* Ni₃Co₃FeMn (space group C2/m, No. 12): SevenNet-0 (machine-learned potential) bulk modulus 123 GPa
* TiNbAl6 (space group Cmmm): PBEsol bulk modulus 123 GPa
* Rb (space group Im-3m): PBEsol bulk modulus 3 GPa; vs observed: bulk modulus 2.5 GPa (bcc)
* Pt₅Cr₃ (space group P4/mmm, No. 123): PET-OMat-S (machine-learned potential) (remark: doubtful: it relaxed to a cell whose proportions differ from the given one's by over 8%) bulk modulus 216 GPa
* Ir₉CrV₂ (space group P4/mmm, No. 123): SevenNet-0 (machine-learned potential) bulk modulus 304 GPa
* Na₃KI₄ (space group Cmmm, No. 65): SevenNet-0 (machine-learned potential) bulk modulus 12 GPa
* CdAlSbTe (space group R3m): SevenNet-l3i5 (machine-learned potential) bulk modulus 37 GPa
* 1T-TiS2 (space group P-3m1): vdW-DF2 bulk modulus 36 GPa; vs observed: bulk modulus 45.9 GPa (by x-ray diffraction under pressure)
* Ni₃SnS₄ (space group P4̄3m, No. 215): PET-OMat-S (machine-learned potential) bulk modulus 41 GPa
* Pd₂Co₃ (space group P4/mmm, No. 123): r²SCAN bulk modulus 196 GPa
* Ni₇Pd (space group P6̄m2, No. 187): EAM (force field) bulk modulus 159 GPa
* AgAl5 (space group P4/mmm): EAM (force field) bulk modulus 87 GPa
* PdTa₂Sb₃ (space group P4̄m2, No. 115): PBEsol bulk modulus 147 GPa
* Sc₂Sr₃O₅Te (space group P4/mmm, No. 123): PBEsol bulk modulus 89 GPa
* Al₂InMn (space group I4/mmm, No. 139): LDA bulk modulus 112 GPa
* Ti₂TaSiC₄ (space group P3m1, No. 156): PET-OMat-S (machine-learned potential) bulk modulus 177 GPa